Calculated properties

Within r2SCAN, PPd5 (No. 67) is found to have an atomic volume of 14.8 Å^3/atom.

Measurements on unstrained CdGeAs2 (I-42d) find a band gap of 0.53 eV. chalcopyrite CdGeAs2 (I-42d) (-2.4% biaxial strain in the (100) plane) was studied in B3LYP (remark: doubtful: the gap is so narrow that the bands may be crossed or inverted), where its theoretical minimum direct band gap equals 0.096 eV.

β-NOTa (No. 14) (at p = 20 GPa) was studied in r2SCAN, where its m_e* equals 0.72 m_0.

ThCr2Si2-type Co2P2Sm was studied in r2SCAN+SOC, where its density of states N(E) averaged over approximately E_F ± 0.2 eV equals 1.079 states/eV per atom, its largest on-site spin moment equals 5.184 Bohr magnetons and its maximum on-site orbital magnetic moment (absolute value) equals 0.526 Bohr magnetons.

Experimentally, Ba2MgB2O6 (R-3m) has a volume of 12.38 Å³/atom (diffraction). Ba2MgB2O6 (R-3m) was studied in vdW-DF-cx, where its atomic volume equals 12.4 Å^3/atom.

Experimentally, C8H32B6CrO2 (P21/c) at ambient pressure has a volume of 8.84 Å³/atom (193 K, diffraction). C8H32B6CrO2 (No. 14) (at p = 1.5 GPa) was studied in rVV10 (remark: not the ground state; doubtful: the cells may be in different spin or electronic states, so their differences needn't come from the stated change), where its atomic volume equals 7.5 Å^3/atom.

Within MACE-MPA-0 (machine-learned potential), Cu2Nb5 (No. 139) is found to have an atomic volume of 16.6 Å^3/atom.

Within TASK, Te2I (C2/m) is found to have a m_e* of 0.30 m_0.

Within r2SCAN, wurtzite-stannite CdCu2GeS4 (No. 31) (uniaxial [001] strain of -1.6%) is found to have a m_e* of 0.15 m_0.

Within PBEsol, N8Ti3Y5 (No. 139) (C2/m ordering, 58% unlike pairs) is found to have a K_0 of 203 GPa.

MoRu3Si2 (No. 123) was studied in SevenNet-l3i5 (machine-learned potential), where its K_0 equals 288 GPa.

Within PBEsol, AlGeNaSe4 (No. 82) (keeping the AgAlGeSe4 lattice) is found to have a mean NN distance of 2.421 Å and a mean distance d_avg of the 4 nearest atoms from the Na site of 2.702 Å.

Within LDA, TaSn2SSe5 (P3m1) (-2.25% biaxial strain in the (0001) plane, other dimensions held) is found to have a density of states N(E) averaged over approximately E_F ± 0.2 eV of 0.259 states/eV per atom.

Within r2SCAN, Cd5HgO6 (No. 12) (under biaxial strain of +1.6% in the (001) plane) is found to have a R(589 nm) of 21.79 %, a real part of the complex refractive index at 589 nm of 2.640, an imaginary refractive index (589 nm) of 0.502, a real part of the complex refractive index at 193 nm of 1.884 and an imaginary refractive index (193 nm) of 1.049.

Within MACE-MPA-0 (machine-learned potential), Mg6O8Sn (No. 225) (under biaxial strain of +1.5% in the (001) plane) is found to have an atomic volume of 11.0 Å^3/atom.

Ga4AlP5 (I-4m2) (at 6 GPa) was studied in GFN1-xTB (tight binding), where its atomic volume equals 20.7 Å^3/atom.

B4PtV3 (No. 47) was studied in RPA@r2SCAN, where its E_f equals -0.69 eV per atom.

Within rVV10, Mo2ReSnS8 (Pm) is found to have a density of states N(E) averaged over approximately E_F ± 0.4 eV of 0.314 states/eV per atom and a total energy with respect to the Pmm2 configuration with 57% unlike-atom pairs of -7.037 meV atom⁻¹.

Ga4MnRu5 (No. 123) was studied in MACE-MPA-0 (machine-learned potential), where its K_0 equals 208 GPa.

ferrocene (C10H10Fe) (No. 14) (at p = 3 GPa) was studied in GW (G₀W₀@HSE06), where its theoretical minimum direct band gap equals 5.269 eV.

HfMoO9Ti (No. 99) (keeping the TiMoIrO9 lattice) was studied in r2SCAN, where its net magnetic moment μ equals 0.33 μB per atom.

Within PBEsol, AuTa4 (No. 87) is found to have a theoretical E_g of 0.00 eV.

HfZr4Zn (P4/mmm) (+1.5% biaxial strain in the (100) plane) was studied in rMGGAC, where its density of states N(E) averaged over approximately E_F ± 0.2 eV equals 1.124 states/eV per atom.

Within PBEsol, BaSrZr2O6 (Pmma) (Pmma order with 67% unlike pairs) is found to have an E_f of -3.41 eV per atom.

Within PBEsol, HgSnSr2 (No. 221) is found to have an atomic volume of 31.1 Å^3/atom.

Within PBEsol, Cd3Se4Zn (No. 12) (remark: doubtful: the gap is so narrow that the bands may be crossed or inverted) is found to have a theoretical minimum direct band gap of 0.362 eV.

K3SbBr6 (Fm-3m) was studied in LDA (remark: doubtful: it includes the strain energy of another functional's geometry), where its E_f equals -1.44 eV per atom.

Cs2F5Pt (No. 123) was studied in r2SCAN, where its theoretical E_g equals 0.00 eV.

Within PBEsol, Zr3Bi2Sb (Cmcm) is found to have a density of states N(E) averaged over approximately E_F ± 0.4 eV of 0.612 states/eV per atom, a shear modulus (VRH average) of 60.28 GPa, a VRH Young's modulus of 150.2 GPa, a Poisson's ratio ν_H in the Hill approximation of 0.246, a longitudinal wave speed c_L in a polycrystal of 4.361 km s⁻¹ and a transverse acoustic velocity v_T in polycrystalline form of 2.531 km s⁻¹.

Ca2Ag (Pnma) was studied in r2SCAN, where its atomic volume equals 33.3 Å^3/atom.

CdN2Si (No. 122) (under biaxial strain of +1.2% in the (001) plane) was studied in HSE06 (remark: doubtful), where its hole eff. mass (directional harmonic avg.) equals 0.996 m_0.

Within SCAN, Hg3S2Se (No. 186) (at p = 2 GPa) is found to have a R(589 nm) of 26.65 %, a real part of the complex refractive index at 589 nm of 2.983, an imaginary refractive index (589 nm) of 0.635, a real part of the complex refractive index at 193 nm of 2.829 and an imaginary refractive index (193 nm) of 1.506.